DFT results

compound	symmetry	system	functional	ionization energy [eV]	experiment
ordered W0.5Mo0.5Te2	No. 12	2D sheet, 2 layers thick	HSE06@PBE	4.82	-
red copper oxide	No. 224	(111) face, film 4.9 angstroms in thickness	DFT-PBEsol	5.25	ionisation energy = 5.78 eV ((111) face, 90 K, 6 eV laser photoemission)
1T-platinum(IV) selenide	-	2D sheet, 2 layers thick	DFT-PBE	4.79	-
ordered InGa0.5Al0.5O3	No. 148	(11-20) face, film 7.9 angstroms in thickness	DFT-PBE	6.57	-
ordered Sc0.5Al0.5N	-	(110)-oriented slab, ~8 Å thick ({100} of the parent cubic lattice), outermost Sc replaced by Y	RPBE	1.69	-
KLaHf2O6	No. 121	(100) face, film 5.7 angstroms in thickness	r2SCAN+D3(BJ)	5.50	-
antifluorite dimagnesium germanide	-	(111) face, film 11.1 angstroms in thickness	HSE06@PBE	3.53	-
NaSnP	No. 186	(11-20) face, film 7.7 angstroms in thickness	DFT (LDA)	3.90	-